DFT results

## rock salt LiCl
vdW-DF-cx results
formation energy per atom: -1.98 eV per atom
experiment: formation enthalpy -408.6 kJ/mol (298 K)

## BaHgS2 (Pmc21)
revPBE+D3 results
average volume per atom: 27.4 A^3/atom
experiment: volume 27.86 Å³/atom (296 K, diffraction)